Computed values

PBE0@PBE run on AlBN2 in R3m, -0.5% biaxial strain in the (0001) plane finished: computed band-gap energy = 5.08 eV
GW (G0W0@PBE) run on cubic BaF2 in Fm-3m, +1.6% uniaxial strain along [111] finished: computed band-gap energy = 9.47 eV [observed: unstrained BaF2 (cubic fluorite, Fm-3m): band gap 11.0 eV]
HSEsol run on trigonal LuInGa2O6 in No. 164 finished: computed band-gap energy = 3.51 eV
GFN1-xTB (tight binding) run on trigonal As2ScB3N6 in No. 156, at 8 GPa finished: computed band-gap energy = 0.00 eV
HSE06 run on trigonal magnesium germanium nitride in No. 156, +2.25% shear strain between [1-100] and [0001] finished: computed band-gap energy = 1.44 eV [observed: MgGeN2 (Pna21): band gap 4.28 eV (film, optical transmittance)]
SCAN run on cubic potassium iodide in No. 225 finished: computed band-gap energy = 4.59 eV [observed: band gap 6.0 eV (rocksalt)]
r²SCAN+rVV10 run on monoclinic Sn2Si3C4Ge in No. 8, +3% biaxial strain in the (001) plane finished: computed band-gap energy = 0.00 eV
HSE06@PBE run on orthorhombic W3MoS8 in No. 25, -3.6% biaxial strain in the (010) plane finished: computed band-gap energy = 1.43 eV [observed: Mo0.25W0.75S2 (alloy, P63/mmc): optical gap 1.9 eV (1 layer, reflectance contrast at room temperature)]